rhombohedral AgBa<sub>2</sub>O<sub>2</sub>Cl in No. 166 was studied in HSE06 hybrid DFT, where its calculated bandgap equals 4.03 eV. Within r2SCAN meta-GGA, tetragonal Na<sub>4</sub>OBr<sub>2</sub> in No. 139 is found to have a calculated bandgap of 2.68 eV. Within r2SCAN meta-GGA, orthorhombic AlZnHf in No. 74 is found to have a calculated bandgap of 0.00 eV. Within r2SCAN meta-GGA, BaAl4 in I4/mmm is found to have a ΔE<sub>f</sub> of -0.28 eV atom⁻¹. In experiments on BaAl4 (I4/mmm), the formation enthalpy is -28 kcal/mol, or -0.243 eV/atom (298 K). monoclinic ordered SrSe<sub>0.25</sub>S<sub>0.75</sub> in No. 12 was studied in a fit to the RPA's screening (on r2SCAN's bands), where its screening wave vector equals 1.23 Å⁻¹. Within HSEsol, orthorhombic BiSbTe in No. 62 is found to have a ΔE<sub>f</sub> of -0.08 eV atom⁻¹. rhombohedral Sr<sub>3</sub>As<sub>2</sub>O<sub>8</sub> in No. 166 was studied in the RPA on the bulk modulus (on r2SCAN's orbitals), where its RPA bulk modulus equals 91 GPa. Within r2SCAN+U, σ-Ni<sub>2</sub>P<sub>2</sub>O<sub>7</sub> is found to have a shear modulus G of 73 GPa and a tensile modulus of 186 GPa. cubic ordered CdTe<sub>0.25</sub>Se<sub>0.75</sub> in No. 215 was studied in r2SCAN+rVV10, where its volume equals 29.9 Å³/atom. cubic MgS in No. 216 was studied in r2SCAN meta-GGA, where its ΔE<sub>f</sub> equals -1.65 eV atom⁻¹. Experiment gives MgS (Fm-3m) a formation enthalpy of -84.39 kcal/mol (298 K). Ti2VO5 in C2/c was studied in HSE06 hybrid DFT, where its magnetic moment equals 0.00 μB per atom. Within r2SCAN+rVV10, hexagonal ordered Ga<sub>0.75</sub>Al<sub>0.25</sub>Se in No. 186 is found to have a bulk modulus of 32 GPa. Within r2SCAN+rVV10, rhombohedral GeTe is found to have a bulk modulus of 37 GPa. Measurements on it find a bulk modulus of 35 GPa (synchrotron powder XRD in a diamond anvil cell). tetragonal SrLi<sub>2</sub>SiTe<sub>4</sub> in No. 121 was studied in r2SCAN meta-GGA, where its volume equals 30.3 Å³/atom. The (221) surface of tetragonal Ga<sub>2</sub>FeMn in No. 123 was studied in r2SCAN meta-GGA, where its vacuum work function equals 4.32 eV. Within vdW-DF3-opt2, HfTaSe4 in C2/m is found to have a volume of 22.9 Å³/atom.